First-principles data

| Formula | Symmetry | Case | Method | Remark | Highest zone-center phonon [cm-1] | experiment |
|---|---|---|---|---|---|---|
| C2Ge2NbSi3 | Amm2 | - | PET-OMat-S (machine-learned potential) | doubtful: it relaxed to a cell whose proportions differ from the given one's by over 8%; without LO-TO splitting | 793 | - |
| alpha-boron suboxide | - | +0.8% uniaxial strain along [1-100] | PBEsol | without LO-TO splitting | 1144 | - |
| AgAlNiRu | F-43m | - | PBE | without LO-TO splitting | 257 | - |
| germanium dioxide | Pa-3 | - | PBEsol | without LO-TO splitting | 685 | GeO2 (rutile-type, P42/mnm): highest zone-centre phonon 873 cm⁻¹ (300 K, micro-Raman spectroscopy) |
| H3ISr2 | P-3m1 | - | PBE | without LO-TO splitting | 923 | - |
| CuZn | Pm-3m | on the lattice of AuZn | PET-OMAD-S (machine-learned potential) | without LO-TO splitting | 116 | - |
| HgSeTe2Zn2 | P3m1 | +4.5% biaxial strain in the (10-10) plane, other dimensions held | r2SCAN | without LO-TO splitting | 184 | - |
| MnO2Zn | I4_1/amd | - | MACE-MPA-0 (machine-learned potential) | without LO-TO splitting | 406 | - |
| GaN3Sc2 | I4/mmm | -3.6% uniaxial strain along [001], other dimensions held | PET-OMat-S (machine-learned potential) | without LO-TO splitting | 733 | - |
| palladium silicide | Fm-3m | +1.5% biaxial strain in the (001) plane, other dimensions held | PBE | without LO-TO splitting | 287 | - |
| C2SiW | P-4m2 | - | PBE | without LO-TO splitting | 700 | - |
| InScNP | P3m1 | on the lattice of InScNAs | PET-OMat-S (machine-learned potential) | without LO-TO splitting | 421 | - |
| Br2HNaZn | Pmmm | - | SevenNet-0 (machine-learned potential) | without LO-TO splitting | 1665 | - |
| GeO4Sn | Cmmm | -1.5% uniaxial strain along [001] | rigid-ion Morse (force field) | without LO-TO splitting | 921 | - |
| Ag3Cu2PdSn2 | R3m | - | MACE-MPA-0 (machine-learned potential) | without LO-TO splitting | 155 | - |
| Al2AsN | P4/mmm | - | r2SCAN | without LO-TO splitting | 499 | - |